Simulation summary

GW (G₀W₀@PBE) gives cubic barium zirconium oxide in Pm-3m, no. 221 (at a pressure of 3 GPa) a calculated direct band gap of 4.806 eV. In experiments on BaZrO3 (cubic perovskite, Pm-3m) at ambient pressure, the smallest direct gap is 4.86 eV (UV-visible transmittance). HSE gives bct C in I4/mmm a calculated direct band gap of 5.972 eV. As measured, C (Fd-3m) has a smallest direct gap of 7.3 eV (ultraviolet reflectance with Kramers-Kronig analysis). HSE06@PBE predicts that TaYBa2F12 in C222, no. 21 has a calculated direct band gap of 7.368 eV. HSE06@PBE predicts that a two-dimensional crystal of GeSb2Se2Te2 (uniaxial strain of +2% in the sheet plane, transverse to the shortest primitive vector, no Poisson relaxation) has a calculated direct band gap of 0.953 eV. HSE06@PBE gives indium(II) telluride in P63/mmc, no. 194 (ε = +1.6% along [11-20], all other strain components zero) a calculated direct band gap of 0.698 eV. Experiment gives InTe (P63/mmc) a band gap of 2.1 eV (film, 1 layer, scanning tunnelling spectroscopy). GGA-PBE predicts that CuLuNI in P3m1, no. 156 has a calculated direct band gap of 1.382 eV. GW (G₀W₀@PBE) predicts that SnS2 in I-42d has a calculated direct band gap of 2.612 eV. In the lab, SnS2 (CdI2 type (C6), P-3m1) shows a smallest direct gap of 2.88 eV (direct transition, optical absorption). GGA-PBE predicts that SnSi4Ge5 in Cm (remark: doubtful: the gap is so narrow that the bands may be crossed or inverted) has a calculated direct band gap of 0.340 eV.